First-principles data

## orthorhombic ScNi in #63
BEEF-vdW results
ΔH_f: -0.50 eV atom⁻¹
experimental value: ScNi (Pm-3m): formation enthalpy -89.3 kJ/mol (give or take 0.024, by direct synthesis calorimetry)

## monoclinic Ca₅S₄Se in #12
PBEsol results
ΔH_f: -2.19 eV atom⁻¹

## cubic SnPdTe in #216
PBEsol results
ΔH_f: -0.36 eV atom⁻¹

## cubic CuRhIrSi in #216
r2SCAN+SOC results
ΔH_f: -0.46 eV atom⁻¹

## rhombohedral Al₃BP₄ in #160
r2SCAN+rVV10 results
ΔH_f: -0.46 eV atom⁻¹

## cubic CuSrP in #216
r2SCAN results
ΔH_f: -0.48 eV atom⁻¹

## hexagonal Al₃Ag₂Sr in #191
r2SCAN results
ΔH_f: -0.30 eV atom⁻¹

## cubic SnCa₆O₈ in #225
MS1 results
ΔH_f: -2.84 eV atom⁻¹

## tetragonal Cu₃AuPd₂ in #123
LDA results
remark: doubtful: it includes the strain energy of another functional's geometry
ΔH_f: -0.09 eV atom⁻¹

## orthorhombic Al₂In₂N₃As in #25
LDA results
ΔH_f: -0.60 eV atom⁻¹

## tetragonal PtTaSr in #129
LAK results
ΔH_f: -0.52 eV atom⁻¹

## monoclinic TiPbAg₂S₂Se₂ in #5
r2SCAN results
ΔH_f: -0.68 eV atom⁻¹

## tetragonal RuSc₂Mg₃ in #123
r2SCAN+SOC results
ΔH_f: -0.30 eV atom⁻¹

## ZrHf2S3Se3 in P3m1
LDA results
remark: doubtful: it includes the strain energy of another functional's geometry
ΔH_f: -1.51 eV atom⁻¹

## monoclinic CaSr₂BaTe₄ in #10
r2SCAN+SOC results
ΔH_f: -2.00 eV atom⁻¹

## hexagonal Sn₂Al₃RuZr₃ in #189
HSE06 results
remark: doubtful: it includes the strain energy of another functional's geometry
ΔH_f: -0.61 eV atom⁻¹